DFT results

SCAN+rVV10 gives lanthanum chromite (LaCrO3) in R-3c (remark: not the ground state) a mean atomic volume of 12 Å^3/atom. Experimentally, it has a volume of 11.79 Å³/atom (diffraction). DFT-HSE06 gives MnTiNbAu in P4mm a mean atomic volume of 17 Å^3/atom. DFT-r2SCAN predicts that molybdenum monocarbide (MoC) in Cmcm (at 8 GPa) has a mean atomic volume of 11 Å^3/atom. DFT-PBEsol gives AlHf4N4 in I4/m a mean atomic volume of 12 Å^3/atom. DFT-r2SCAN gives CuNi2Al3 in P4/mmm a mean atomic volume of 12 Å^3/atom. WC predicts that B20 nickel monosilicide has a mean atomic volume of 11 Å^3/atom. Measurements on NiSi (Pnma) find a volume of 12.10 Å³/atom (diffraction). rVV10 gives Sc4Se3SCl4 in Fmm2 a mean atomic volume of 25 Å^3/atom. optPBE-vdW predicts that Hf5C in R-3m has a mean atomic volume of 20 Å^3/atom. WC predicts that YTiNO2 in I2_12_12_1 has a mean atomic volume of 11 Å^3/atom. rVV10 gives MgTi4InN2 in P-6m2 a mean atomic volume of 15 Å^3/atom. r2SCAN+SOC gives Sc4CS2 in Cmmm a mean atomic volume of 18 Å^3/atom. DFT-r2SCAN gives B2NP in Pmn2_1 (at 12 GPa) a mean atomic volume of 8 Å^3/atom. DFT (LDA) predicts that In4N3As in P3m1 has a mean atomic volume of 17 Å^3/atom. BEEF-vdW gives BaAg2VS4 in I222 a mean atomic volume of 25 Å^3/atom. DFT-r2SCAN predicts that Zr2NiGe in P2_1/m has a mean atomic volume of 18 Å^3/atom. DFT-r2SCAN predicts that W6B3C in Amm2 has a mean atomic volume of 11 Å^3/atom. PET-OMat-S (machine-learned potential) gives SnSiGe2 in P3m1 a mean atomic volume of 26 Å^3/atom. HISS predicts that Hf2GaAl3 in R-3m has a mean atomic volume of 17 Å^3/atom. DFT-HSE06 predicts that ScCo4Zn in F-43m (+4.5% uniaxial strain along [111]) has a mean atomic volume of 14 Å^3/atom. DFT (LDA) gives YGaH6 in R-3m a mean atomic volume of 8 Å^3/atom. PET-OMat-S (machine-learned potential) gives Cu2ZnPbS2Se2 in Fmm2 a mean atomic volume of 23 Å^3/atom. SOGGA11 predicts that V2B3 in Cmcm has a mean atomic volume of 9 Å^3/atom. In experiments on it, the volume is 8.41 Å³/atom (diffraction). DFT-HSE06 predicts that Zn3AgCu2 in P4/mmm (remark: doubtful: it relaxed to a cell whose proportions differ from the given one's by over 8%) has a mean atomic volume of 14 Å^3/atom. DFT-r2SCAN gives Mg3Pd4Al2 in P-3m1 a mean atomic volume of 15 Å^3/atom. DFT-HSE06 gives CaMnCr4Se8 in F-43m (-0.5% uniaxial strain along [111]) a mean atomic volume of 23 Å^3/atom. HSE06+D3(BJ) gives InAlS3 in C2/m a mean atomic volume of 22 Å^3/atom. PET-OMAD-S (machine-learned potential) predicts that Li3NbO4 in I4/mmm (at 6 GPa) has a mean atomic volume of 8 Å^3/atom. When Li3NbO4 (C2/m) at ambient pressure is measured, the volume is 9.39 Å³/atom (20 K, diffraction). DFT-HSE06 predicts that Sn5GeSi3C in Cm has a mean atomic volume of 25 Å^3/atom. DFT-HSE06 gives NiIn2 in Fm-3m a mean atomic volume of 20 Å^3/atom. BLYP predicts that Pb4CdTe5 in I4/mmm has a mean atomic volume of 37 Å^3/atom. AM05 predicts that CsHg2InSe4 in I222 has a mean atomic volume of 35 Å^3/atom. EAM (force field) predicts that WMoPt2 in Pmm2 has a mean atomic volume of 16 Å^3/atom.